DFT results

| compound | space group | system | theory | remark | result | experiment |
|---|---|---|---|---|---|---|
| Ti3CN2 | P-3m1 | P substituting for N, 25% P | DFT (PBEsol) | - | average DOS within approximately ±0.4 eV of the Fermi level 0.411 states/eV per atom | - |
| HfZrSe3Te | P3m1 | - | r2SCAN+D3(BJ) | - | average DOS within approximately ±0.4 eV of the Fermi level 0.155 states/eV per atom | - |
| InGaTe2 | R-3m | Ge substitutional on Ga, 1 in 7 | DFT (r2SCAN) | - | average DOS within approximately ±0.4 eV of the Fermi level 0.399 states/eV per atom | - |
| Zr6Co4GeSi5 | Cm | vanadium substitutional on Zr (site 5 of 6), 16.7% V | MS2 | - | average DOS within approximately ±0.4 eV of the Fermi level 0.665 states/eV per atom | - |
| Sr2TiNbO6 | I4/m | - | AM05 | - | average DOS within approximately ±0.4 eV of the Fermi level 0.207 states/eV per atom | - |
| Ti2NbTa2C5 | R3m | - | DFT (PBEsol) | - | average DOS within approximately ±0.4 eV of the Fermi level 0.301 states/eV per atom | - |
| C15 LuFe2 | Fd-3m | - | DFT (PBE) | - | average DOS within approximately ±0.4 eV of the Fermi level 0.941 states/eV per atom; spin polarization ratio near the Fermi energy -9.98 %; maximum local spin moment 1.806 μB | ordered moment 1.67 μB (for Fe, polarized neutron scattering) |
| Ge5Sn | P3m1 | neutral Ge vacancy (site 3 of 5), 24-atom cell | DFT (PBE) | - | average DOS within approximately ±0.4 eV of the Fermi level 0.266 states/eV per atom | - |
| AgAuCu2Al8 | C222 | - | DFT (PBE) | - | average DOS within approximately ±0.4 eV of the Fermi level 0.341 states/eV per atom | - |
| LiMg7 | P-6m2 | neutral Mg-on-Li antisite, under +0.5% of biaxial strain in the (0001) plane, 48-atom cell | DFT (PBEsol) | - | average DOS within approximately ±0.4 eV of the Fermi level 0.390 states/eV per atom | - |
| C14 ZrOs2 | - | W substitutional on Zr, 1 in 12 | DFT (r2SCAN) | - | average DOS within approximately ±0.4 eV of the Fermi level 0.840 states/eV per atom | - |
| Ge3C2 | Cm | B substituting for C (site 3 of 4), 12.5% B | PBE+D3(BJ) | - | average DOS within approximately ±0.4 eV of the Fermi level 0.184 states/eV per atom | - |
| NiSi2 | Fm-3m | neutral Si interstitial, 24-atom cell | DFT-LDA | - | average DOS within approximately ±0.4 eV of the Fermi level 0.329 states/eV per atom | - |
| α-tantalum | - | substitutional Mo impurity, 12.5% Mo | DFT (PBEsol) | - | average DOS within approximately ±0.4 eV of the Fermi level 1.178 states/eV per atom | - |
| Ti5C2N3 | I4/mmm | W substitutional on Ti (next to 1 C and 5 N), 20% W | LAK | - | average DOS within approximately ±0.4 eV of the Fermi level 0.396 states/eV per atom | - |
| Ta3Ni2Si | Fd-3m | neutral antisite Ta on the Ni sublattice, 24-atom cell | DFT (PBEsol) | - | average DOS within approximately ±0.4 eV of the Fermi level 0.853 states/eV per atom | - |
| MnCrFe8B4Si2 | I4/m | - | DFT (PBEsol) | - | average DOS within approximately ±0.4 eV of the Fermi level 0.942 states/eV per atom; spin polarization ratio near the Fermi energy -16.36 %; maximum local spin moment 1.813 μB; mixing energy relative to MnFe4B2Si and CrFe4B2Si in the I4/mcm structure 1.872 meV atom⁻¹ | - |
| WMoTe4 | - | Ta substitutional on Mo in a sheet, 1 in 6 | DFT (PBE) | - | average DOS within approximately ±0.4 eV of the Fermi level 0.271 states/eV per atom | - |
| ThCr2Si2-type BaRu2As2 | I4/mmm | neutral Ba interstitial, 25-atom cell | DFT (PBE) | - | average DOS within approximately ±0.4 eV of the Fermi level 0.381 states/eV per atom | - |
| Nb2CAs MAX phase | - | Bi substitutional on As, 1 in 8 | DFT (PBEsol) | - | average DOS within approximately ±0.4 eV of the Fermi level 0.374 states/eV per atom | - |
| GeSi5C2 | Pmm2 | neutral Si vacancy (site 5 of 5), 32-atom cell | DFT (PBE) | - | average DOS within approximately ±0.4 eV of the Fermi level 0.177 states/eV per atom | - |
| NbZrZn2 | Cmm2 | - | DFT (PBEsol) | - | average DOS within approximately ±0.4 eV of the Fermi level 0.670 states/eV per atom | - |
| Ta2Mo2CN3 | P3m1 | Bi substitutional on Mo (site 1 of 2), 12.5% Bi | DFT (PBEsol) | - | average DOS within approximately ±0.4 eV of the Fermi level 0.396 states/eV per atom | - |
| MgCuSn | F-43m | neutral B interstitial, 24-atom cell | DFT (PBE) | - | average DOS within approximately ±0.4 eV of the Fermi level 0.324 states/eV per atom | - |
| Hf2Ta2NbC5 | C2/m | B substitutional on C (next to 1 Hf, 2 Nb and 3 Ta), 1 in 15 | DFT (PBEsol) | - | average DOS within approximately ±0.4 eV of the Fermi level 0.284 states/eV per atom | - |
| NiAs-type chromium monotelluride(11-20) surface | - | 4.0 Å film | DFT (PBE) | doubtful | average DOS within approximately ±0.4 eV of the Fermi level 0.696 states/eV per atom; spin polarization ratio near the Fermi energy 84.63 % | - |
| HfTiN2 | Pmmn | neutral Hf vacancy, 32-atom cell | DFT (PBEsol) | - | average DOS within approximately ±0.4 eV of the Fermi level 0.363 states/eV per atom | - |
| NbMoS3Se | P3m1 | P substitutional on S (site 1 of 3), 1 in 12 | PBE+D3(BJ) | - | average DOS within approximately ±0.4 eV of the Fermi level 0.458 states/eV per atom | - |
| NbTi3C4 | Pmmm | - | DFT (PBEsol) | - | average DOS within approximately ±0.4 eV of the Fermi level 0.246 states/eV per atom | - |
| hexagonal nickel selenide | - | Co substitutional on Ni, 1 in 16 | DFT (PBEsol) | - | average DOS within approximately ±0.4 eV of the Fermi level 0.706 states/eV per atom | - |
| Ni2Zn3Si | Fd-3m | neutral N in an interstitial position, 24-atom cell | DFT (PBE) | - | average DOS within approximately ±0.4 eV of the Fermi level 0.356 states/eV per atom | - |
| NiAs-type NiBi | P63/mmc | - | LAK | - | average DOS within approximately ±0.4 eV of the Fermi level 0.573 states/eV per atom | - |